| compound | space group | system | measured | functional | theoretical minimum direct band gap [eV] |
|---|---|---|---|---|---|
| Ge$_{2}$SSe | Pmn2$_{1}$, no. 31 | under 3 GPa pressure | Ge2SSe (alloy, Pnma) at ambient pressure: smallest direct gap = 1.38 eV (polarised absorption and photoreflectance) | PBEsol | 0.949 |
| SnHf3O8 | P3m1 | -0.8% biaxial strain in the (0001) plane | - | PBE | 4.108 |
| ScCuTe2 | P3m1 | +2% uniaxial strain along [11-20], other dimensions held | - | GW (G0W0@PBE) | 1.570 |
| Pb2P2O7 | P21/c | +3% biaxial strain in the (001) plane | - | HSE06@PBE | 5.296 |
| MgSiV$_{2}$O$_{8}$ | Amm2, no. 38 | - | - | HSE03 | 2.037 |
| zincblende boron monophosphide | - | - | BP (F-43m): smallest direct gap = 4.25 eV (film, photo- and electroreflectance) | r²SCAN | 3.596 |
| InGaAlP3 | P3m1 | +3% biaxial strain in the (0001) plane | - | HSEsol | 1.574 |
| In2O3 | Pbcn | -0.5% biaxial strain in the (100) plane | unstrained In2O3 (cubic, Ia-3): band gap = 2.8 eV (direct) | PBE | 0.819 |
| LiGaO$_{2}$ (lithium metagallate) | I4$_{1}$/amd, no. 141 | - | LiGaO2 (Pna21): band gap = 5.6 eV (powder, optical band gap) | HSE06@PBE | 5.336 |
| Al2Ga2P3As | Pm | - | - | HSE06@PBE | 2.136 |
| rhombohedral perovskite potassium metaniobate | - | - | - | GW (G0W0@PBEsol) | 4.412 |
| InAlO3 | R3c | +2% uniaxial strain along [1-100], other dimensions held | - | HSE06@PBE | 3.934 |